{"compound": "1T-HfSe2", "space_group": "P-3m1", "method": "DFT (LDA)", "volume [Å³ per atom]": 23}
{"compound": "ScGa3O6", "space_group": "Cm", "method": "DFT-PBEsol", "average nearest-neighbor distance ⟨dNN⟩ [angstrom]": 1.920, "lattice parameter b [angstrom]": 3.049, "average Sc-site bond length (6 nearest neighbors) [angstrom]": 2.111}
{"compound": "In2AsSb", "space_group": "P3m1", "method": "PET-OMAD-S (machine-learned potential)", "formation enthalpy [eV atom⁻¹]": -0.1}
{"compound": "La2AuAgAl6", "space_group": "P4mm", "system": "-1% uniaxial strain along [010]", "method": "DFT-PBEsol", "electronic density of states near the Fermi level (within about 0.2 eV) [states/eV per atom]": 0.254, "strain energy per atom [meV/atom]": 0.775, "σ (uniaxial, tension positive) [GPa]": -1.225}
{"compound": "silver sulfide", "space_group": "Cmcm", "system": "ε_biax = -1.5% in the (001) plane", "measured": "unstrained Ag2S (P21/c): volume = 17.97 Å³/atom (diffraction)", "method": "DFT (LDA)", "volume [Å³ per atom]": 18}
{"compound": "RuSi2", "space_group": "Fm-3m", "method": "DFT-PBE", "remark": "without LO-TO splitting", "highest optical phonon frequency at Γ [1/cm]": 249}
{"compound": "intermetallic TaRhCo2", "space_group": "P4/mmm", "method": "revPBE", "volume [Å³ per atom]": 13}
{"compound": "lead scandium titanium oxide (PbSc2TiO6)", "space_group": "R32", "method": "PBE+U", "computed energy gap [eV]": 1.6}